* rock-salt lutetium monosulfide: rSCAN average volume per atom 19.3 Å³/atom; vs measured: volume 18.82 Å³/atom (diffraction)
* indium gallium antimonide (In2GaSb3) [P3m1]: PBE+D4 ΔEf -0.04 eV atom⁻¹
* BiSbGa2Te6, sheet, +3% biaxial strain in its plane: MACE-MPA-0 (machine-learned potential) strain energy 9.434 meV per atom, average in-plane stress (tensile positive) 1.509 N/m
* In4Sb3Bi [Pmm2], sheared by +3% between the [010] and [001] axes: DFT-PBE calculated VBM–CBM gap 0.00 eV
* tantalum niobium carbide (Ta3NbC4) [Cmmm], +1% (001) biaxial strain: MACE-MPA-0 (machine-learned potential) strain energy 4.718 meV per atom, average in-plane normal stress (+ tensile, − compressive) 6.620 GPa
* Ti3NbC4 [P-43m]: DFT (LDA) average volume per atom 12.8 Å³/atom
* aluminum tin oxide (Al2SnO5) [Cmcm], +1.6% (001) biaxial strain, out-of-plane dimension fixed: DFT-PBEsol (remark: doubtful) direction-averaged hole mass mh (harmonic mean) 1.459 mₑ
* VSe2 (vanadium(IV) selenide), two-dimensional crystal: SevenNet-0 (machine-learned potential) lowest optical-branch frequency at the BZ center (negative for an imaginary mode) 111.2 cm-1
* SiO2 (silicon(IV) oxide) [Cc]: PBEsol+D3(BJ) electron band mass 0.68 mₑ; vs measured: SiO2 (amorphous): electron mass 0.5 m_e (film, tunnelling effective mass, thermally grown thin oxide, Fowler-Nordheim tunnelling)
* zinc-blende ZnO, -1.5% (110) biaxial strain: DFT (LDA) (remark: without LO-TO splitting) highest-frequency Γ mode without LO–TO splitting 446 cm-1; vs measured: ZnO (P63mc): highest zone-centre phonon 552 cm⁻¹ (the silent B1 mode, at 10 K, by inelastic neutron scattering, on a single crystal)
* ReBC [P63mc]: DFT-PBE mass density 13.27 g/cm³, average nearest-neighbor distance 1.880 Å, a 2.816 Å, cell parameter along the c axis 7.619 Å, Re-site bond length averaged over the 14 nearest neighbours 2.502 Å
* TaNbMo2Ir4Si4 [Pm], -2.4% (001) biaxial strain: DFT-PBEsol (remark: doubtful) strain energy 25.40 meV per atom
* Ru-Cu-Al compound Ru2Cu3Al5 [P4/mmm]: DFT-PBE (remark: doubtful: the k-mesh, or the interpolation on it, may be too coarse) N(E) within ~0.2 eV of EF 0.246 states/eV per atom
* magnesium palladium arsenide (Mg3Pd3As4) [P-43m]: revTPSS calculated VBM–CBM gap 0.00 eV
* magnesium zinc oxide (MgZn4O5) [R3m], +1.5% (0001) biaxial strain: DFT-PBE electron band mass 0.17 mₑ
* w-boron nitride [P63mc], uniaxially strained by +3% along [0001], zero transverse strain: DFT-r2SCAN electron band mass 0.41 mₑ